DFT results

Within r2SCAN, Li2SiF6 in P-31m is found to have a theoretical band gap Eg of 9.8 eV.

AgGaSn2 in P4/mmm was studied in HSEsol, where its theoretical band gap Eg equals 0.0 eV.

Within HSE06, InAsSSe3 in P1 is found to have a theoretical band gap Eg of 2.3 eV.

KGeAs in P63mc (on the lattice of KGeP) was studied in HSEsol, where its theoretical band gap Eg equals 1.3 eV.

ordered K2NaAs0.5Sb0.5 in P-6m2 was studied in WC, where its theoretical band gap Eg equals 0.3 eV.

Experimentally, Al2GaN3 (alloy, P63mc) has a band gap of 4.87 eV (film, optical transmittance and reflectance). Within TASK, Al2GaN3 in P4/nmm (+1.2% biaxial strain in the (110) plane) is found to have a theoretical band gap Eg of 3.5 eV.

LaAcAg2Se4 in P2/m was studied in DSH, where its theoretical band gap Eg equals 2.9 eV.

Within HISS+SOC, Ir6WZr in P-6m2 (on the lattice of TaWIr6) is found to have a theoretical band gap Eg of 0.0 eV.

Experiment gives ScPO4 (I41/amd) an optical gap of 7.5 eV (powder, exciton peak in VUV luminescence excitation spectrum). Within HSE06, ScPO4 (scandium phosphate) in Cmmm is found to have a theoretical band gap Eg of 3.0 eV.

TaYB4 in P6/mmm was studied in HSE06, where its theoretical band gap Eg equals 0.0 eV.

Pt3MgO8 in R-3m was studied in M06-SX, where its theoretical band gap Eg equals 0.0 eV.

La3Ag2LiO6 in C2/m was studied in DSH, where its theoretical band gap Eg equals 5.4 eV.

Within r2SCANh, SnAgP in R3m is found to have a theoretical band gap Eg of 1.6 eV.

Ca3Al4Cd2 in P-62m was studied in HSE06, where its theoretical band gap Eg equals 0.0 eV.

Au5Pt in Cmmm (-3.6% biaxial strain in the (100) plane, other dimensions held) was studied in HSE06, where its theoretical band gap Eg equals 0.0 eV.

Ba2GaO4 in I4/mmm was studied in PBEsol, where its theoretical band gap Eg equals 0.0 eV.

Within PBE0, Al2GaAs3 in I-4m2 (remark: doubtful: the k-mesh, or the interpolation on it, may be too coarse) is found to have a theoretical band gap Eg of 2.7 eV.

Within r2SCAN, CdCu2SiSe2Te2 in Fmm2 is found to have a theoretical band gap Eg of 0.6 eV.

Within MN15-L, Li3Cl2At in Imm2 (-1.2% biaxial strain in the (001) plane) is found to have a theoretical band gap Eg of 3.1 eV.

Within LDA, SnCoFe2 in F-43m is found to have a theoretical band gap Eg of 0.0 eV.

Within rev-vdW-DF2, SnPb3F4Br4 in Cm (-1.6% uniaxial strain along [010]) is found to have a theoretical band gap Eg of 2.5 eV.

Experimentally, Ga0.8Al0.2N (alloy, P63mc) has an optical gap of 3.88 eV (film, 298 K, n-type, on sapphire, transmission cut-off near 320 nm, optical transmission). ordered Ga0.8Al0.2N in I-4 was studied in M06-2X, where its theoretical band gap Eg equals 7.0 eV.

Ag2FePd3 in P4/mmm was studied in HSE12 (remark: doubtful: it relaxed to a cell whose proportions differ from the given one's by over 8%), where its theoretical band gap Eg equals 0.0 eV.

Ba2InTaO6 (barium indium tantalate) in Fm-3m was studied in DD-r2SCANH, where its theoretical band gap Eg equals 6.9 eV.